Simulation summary

crystal & symmetry & case & theory & remark & result & experiment \\
\hline
MoSe$_{2}$ (molybdenum(IV) selenide) & - & nanosheet, bilayer, 180° twist, Se on top of Se & rev-vdW-DF2 & - & binding energy per unit area between the two layers 0.235 J m-2 & - \\
S2 Se1 Te1 Zn4 & I-42m, tetragonal & - & Stillinger-Weber (force field) & - & C$_{44}$ 41.64 GPa; highest Γ-point phonon frequency of the simulation cell 430.4 1/cm; ν (Hill average) 0.313; longitudinal wave speed c$_{L}$ in a polycrystal 5.140 km s⁻¹; aggregate shear-wave velocity V$_{S}$ 2.681 km s⁻¹; Θ$_{D}$ (elastic) 314.8 K & - \\
Cd1 Pb1 Se1 Te1 & R3m, rhombohedral & - & PBEsol & - & cell volume per atom 28 A^3/atom & - \\
Al1 As1 In1 Sb1 & P3m1, trigonal & superlattice, 2/2 stacking & PBEsol & - & DOS near E$_{F}$ (about ±0.4 eV) 0.049 states/eV per atom & - \\
Se1 Te1 Ti1 & P3m1, trigonal & - & r²SCAN & - & DOS near E$_{F}$ (about ±0.4 eV) 0.357 states/eV per atom & - \\
As1 I2 S1 Sb1 Se1 & Pm, monoclinic & superlattice, 1/1 stacking & PET-MAD-S 1.6+D3(BJ) (machine-learned potential) & - & cell volume per atom 30 A^3/atom & - \\
BiOCl & P4/nmm & - & LDA & - & density 8.122 g/cc; mean NN distance 2.540 angstrom; unit-cell parameter a 3.856 angstrom; unit cell dimension c 7.160 angstrom; avg. distance from Bi to its 4 NNs 2.301 angstrom & density = 7.72 g/cm³ (tetragonal, 298 K), a = 3.891, c = 7.369 Å (tetragonal) \\
SnSe$_{2}$ (tin(IV) selenide) & - & nanosheet & LDA & - & enthalpy of formation -0.3 eV per atom & - \\
Ge1 Sb2 Se4 & - & nanosheet & rSCAN & doubtful: it includes the strain energy of another functional's geometry & enthalpy of formation -0.2 eV per atom & - \\
Pd3CoSeSTe2 & P3m1 & 1 + 1 superlattice & r²SCAN & - & DOS near E$_{F}$ (about ±0.4 eV) 0.608 states/eV per atom & - \\
GaSe (gallium(II) selenide) & - & nanosheet, bilayer, one layer rotated by 180°, Se at the hollow site & PBE+D3(BJ) & - & VBM depth below vacuum 5.5 eV & - \\
Au1 Ge1 Y1 & P6$_{3}$mc, hexagonal & - & PBE & - & theoretical VBM–CBM gap 0.0 eV & band gap = 0 eV (a metal, no gap) \\
Ge1 S1 Se1 & - & nanosheet, bilayer, 180° twist, Se on top of Se & PBE+D3(BJ) & doubtful & VBM depth below vacuum 6.0 eV & - \\
Bi1 Sb1 Se1 Te2 & - & nanosheet, bilayer, one layer rotated by 180°, Te directly above Se & r2SCAN+rVV10 & - & theoretical VBM–CBM gap 0.6 eV & - \\
Ag1 Co1 Cu2 & I4/mmm, tetragonal & - & SevenNet-0 (machine-learned potential) & not the ground state; doubtful: it relaxed to a cell whose proportions differ from the given one's by over 8% & cell volume per atom 13 A^3/atom & - \\
Hf1 S1 Se1 & P3m1, trigonal & - & PBE+D3(BJ) & - & compression modulus 38 GPa & - \\
NiBr$_{2}$ (nickel dibromide) & - & nanosheet, parallel-stacked bilayer with Br directly above non-interfacial Br & PBE+D3(BJ) & - & VBM depth below vacuum 5.9 eV & - \\
CuRh & P-3m1 & 3 + 3 superlattice & rSCAN & - & DOS near E$_{F}$ (about ±0.4 eV) 0.855 states/eV per atom & - \\
Mo1 Nb1 S4 & Cm, monoclinic & - & r²SCAN & - & DOS near E$_{F}$ (about ±0.4 eV) 0.484 states/eV per atom & - \\
As1 Sb1 Sn1 Zn1 & I2$_{1}$2$_{1}$2$_{1}$, orthorhombic & superlattice, 1/1 stacking & r²SCAN & - & DOS near E$_{F}$ (about ±0.4 eV) 0.033 states/eV per atom & - \\
FeSeS & Pmn21 & - & MACE-MPA-0 (machine-learned potential) & - & compression modulus 137 GPa & - \\
Mg2ZnCdO4 & P-4m2 & 1 + 1 superlattice & MACE-MPA-0 (machine-learned potential) & - & cell volume per atom 13 A^3/atom & - \\
Ag2 Al1 Ga1 S4 & I-4, tetragonal & - & PBEsol & - & m$_{e}$* 0.18 m₀ & - \\
MoTe$_{2}$ (molybdenum(IV) telluride) & - & nanosheet, bilayer, 180° twist, Te on top of Te & rev-vdW-DF2 & - & unit-cell parameter a 3.544 angstrom; mean NN distance 2.736 angstrom; thickness d from the bottommost to the topmost atom 11.43 angstrom; spacing d between monolayer centers in the bilayer 7.798 angstrom & - \\